Computed values

r2SCAN predicts that Co₂IrSi₅Ti [P3m1] has a lattice constant a of 3.867 angstrom, a lattice parameter c of 9.703 angstrom, a volumetric mass density of 6.585 g/cm3, a ⟨d_NN⟩ of 2.331 angstrom, a shortest Ti–neighbor distance in the first coordination shell of 2.385 angstrom and a longest Ti–neighbour distance in the first coordination sphere of 2.741 angstrom.
CHGNet 0.3.0+D3(BJ) (machine-learned potential) gives Pt3SSe5 [P31m] (remark: doubtful: it relaxed to a cell whose proportions differ from the given one's by over 8%) a V/N of 18.9 Å3/atom.
PBEsol gives AlMg₂NaSe₄ [I-42m] an E_form of -1.09 eV/atom.
r2SCAN+SOC gives AgAuGa₂ [Cmcm] (remark: doubtful: it includes the strain energy of another functional's geometry) an E_form of -0.07 eV/atom.
mBJ predicts that double perovskite Ba₂O₆SbY has an electron effective mass of 0.54 m0.
HSE06 gives Sc2Se3 [R-3] (remark: doubtful: it includes the strain energy of another functional's geometry) an E_form of -1.95 eV/atom.
PBEsol gives LaCN2Cl [P21/m] (-2.4% biaxial strain in the (001) plane) an energy relative to the unstrained structure of 12.28 meV/atom and an average of the two in-plane principal stresses (tension taken as positive) of -5.296 GPa.
r2SCAN+SOC predicts that La2S2HF [Ama2] (remark: doubtful: it includes the strain energy of another functional's geometry) has a total-energy difference E − E(ordered P-6m2) of 0.324 meV/atom.
PBEsol gives CaCe2O4 [Fd-3m] a V/N of 17.2 Å3/atom.
revTPSS predicts that CrSi [Pm-3m] has an E_form of -0.16 eV/atom. As measured, CrSi (P213) has a formation enthalpy of -53.3 kJ/mol (298 K, Knudsen effusion mass spectrometry).
MACE-MPA-0 (machine-learned potential) gives Nb₅W₄ [I4/mmm] a softest optical mode frequency at q = 0 (negative if unstable) of 102.6 1/cm.
PBEsol gives Cu₂GeSe₃ [Cm] an E_form of -0.17 eV/atom. In the lab, Cu2GeSe3 (Cc) shows a formation enthalpy of -170 kJ/mol, or -0.3 eV per atom (at 298 K, by electromotive force measurements).
PBEsol gives InTi3Bi5 [P6/mmm] (remark: doubtful) an electronic density of states near the Fermi level (within about 0.2 eV) of 0.771 states/eV per atom.
r2SCAN+rVV10 gives Fe₂Pt₄S₃Se [Cm] an E_form of -0.13 eV/atom.
PBEsol predicts that Hf₄MnPd₃ [P4/mmm] (using the Ti₄MnPd₃ cell parameters) (remark: doubtful) has a Hill-averaged shear modulus G_H of 69.93 GPa, a ν_H of 0.392, a longitudinal wave speed c_L in a polycrystal of 5.027 km/s, a transverse elastic wave velocity in the polycrystal of 2.119 km/s and a Debye temperature Θ_D from the average sound velocity of 292.5 K.
LDA gives C₄H₈Cl₂N₈Zn [P2₁/c] (at a pressure of 3 GPa) an electron effective mass of 2.26 m0.
r2SCAN gives Au₃Co [Pm-3m] (remark: not the ground state) an E_form of 0.11 eV/atom.
LDA+U gives MnC₁₈N₅H₁₆O₄ [P-1] (+4.5% axial strain in the [001] direction) (remark: doubtful) a hole conductivity effective mass (directional harmonic mean) of 2.186 m0.
PBEsol gives Co5CuTi6 [Cmmm] (+1% biaxial strain in the (100) plane) a V/N of 13.0 Å3/atom.
SOGGA predicts that B₂Ba₂MgO₆ [R-3m] has a calculated energy band gap of 4.83 eV.
HSE06 predicts that ordered Cs₀.₅Rb₀.₅O [C222₁] (ordered C2 structure with 75% unlike-atom pairs) has a total-energy difference E − E(ordered C2/c) of 0.214 meV/atom.
r2SCAN gives AlSb [F-43m] a volumetric mass density of 4.178 g/cm3, a ⟨d_NN⟩ of 2.678 angstrom, a lattice constant a of 6.184 angstrom and an average Al-site bond length (4 nearest neighbors) of 2.678 angstrom. Experimentally, it has a density of 4218 kg/m³, or 4.218 g/cm³ (298 K) and a = 6.13 Å (single crystal, 300 K).
MACE-MPA-0 (machine-learned potential) predicts that Gd2CoAl4Sn2 [I4/mmm] has a V/N of 20.7 Å3/atom.
AM05 predicts that Sc2GaAl3 [R-3m] has an E_form of -0.52 eV/atom.